Simulation summary

MoSi2-type Al2Fe (I4/mmm, tetragonal), H interstitial (H_{i})
functional: r²SCAN
single-atom hydrogen binding energy in the host: -0.71 eV
lattice volume expansion due to a single hydrogen interstitial: 3.3 Å3
ΔM_tot of the cell on adding one H atom: 1 μ_B

CsY18Au38 (Fmm2)
functional: r²SCAN
γ (most stable face and termination): 1.14 J/m²

tetragonal Bi2Ga6Ir8K (P4/mmm, tetragonal)
functional: r²SCAN
bulk modulus: 76 GPa

wurtz-stannite MgCu2SiSe4
functional: r²SCAN
mean atomic volume: 22.0 A^3/atom
experiment: volume 21.98 Å³/atom (293 K, diffraction)

double half-Heusler NiFeTi2Sb2 (I-42d, tetragonal)
functional: r²SCAN
bulk modulus: 148 GPa

orthorhombic Sc2Pt2O7 (Imma, orthorhombic)
functional: r²SCAN
net spin moment: 0.00 μ_B/atom

CaGeO3 (R-3)
functional: r²SCAN
formation energy: -2.45 eV per atom
experiment: CaGeO3 (P-1): formation enthalpy -1280 kJ/mol (298 K, thermochemical tables)

orthorhombic Rh2Y2CaGeSi2 (Cmcm, orthorhombic)
functional: r²SCAN
mean atomic volume: 19.6 A^3/atom

orthorhombic H2SiCO (Cmc21, orthorhombic)
functional: an optimally tuned hybrid (PBE-based)
calculated optimally tuned hybrid-functional separation between the lowest direct gap and the fundamental gap: 0.00 eV
tuned short-range exact-exchange admixture: 42.4 %
quadratic spread of the Wannier function used to tune the functional: 1.43 Å²

Ca12Cr11TaO48 (C222)
functional: r2SCAN+U
mean atomic volume: 13.8 A^3/atom

tetragonal Rh4Rb2SiAs3 (P4mm, tetragonal)
functional: r²SCAN
net spin moment: 0.00 μ_B/atom

Fe3AlN4 (P-4m2), (100) surface
functional: r²SCAN
surface energy: 1.96 J/m²

cubic Nb4Sc4Ba7RbO24 (P-43m, cubic), (310) facet
functional: GGA-PBEsol
surface energy: 1.16 J/m²

orthorhombic MoThNa2O6 (Cmc21, orthorhombic)
functional: HSE
calculated VBM–CBM gap: 4.27 eV

Zr4O4Se3S (R3)
functional: r²SCAN
net spin moment: 0.00 μ_B/atom

hexagonal thorium diboride (ThB2) (P6/mmm, hexagonal), (21-31) facet
functional: r²SCAN
workfunction: 2.73 eV

tetragonal Cs4TeO5 (I4, tetragonal)
functional: r2SCAN+rVV10
calculated VBM–CBM gap: 2.51 eV

GdScS3 (Pnma)
functional: HSE
calculated direct band gap: 2.90 eV
experiment: band gap 2.1 eV (optical band gap)

rhombohedral SnGe6 (R-3, rhombohedral), (10-10) facet
functional: r2SCAN+rVV10
workfunction: 4.55 eV

hexagonal Be6Mo6WB8 (P63/m, hexagonal), H interstitial (H_{i})
functional: r²SCAN
single-atom hydrogen binding energy in the host: -1.74 eV
lattice volume expansion due to a single hydrogen interstitial: 2.8 Å3
ΔM_tot of the cell on adding one H atom: 0.00 μ_B

orthorhombic Mg6SbAsN2 (Pmma, orthorhombic)
functional: r2SCAN+rVV10
formation energy: -0.85 eV per atom

La4V3SiO16 (P1)
functional: r2SCAN+U
bulk modulus: 103 GPa

monoclinic Ru2GeSi (P21, monoclinic), (010) facet
functional: r²SCAN
remark: may be polar
surface energy: 2.00 J/m²

NaGa(PO4)F (C2/c)
functional: r²SCAN
mean atomic volume: 10.8 A^3/atom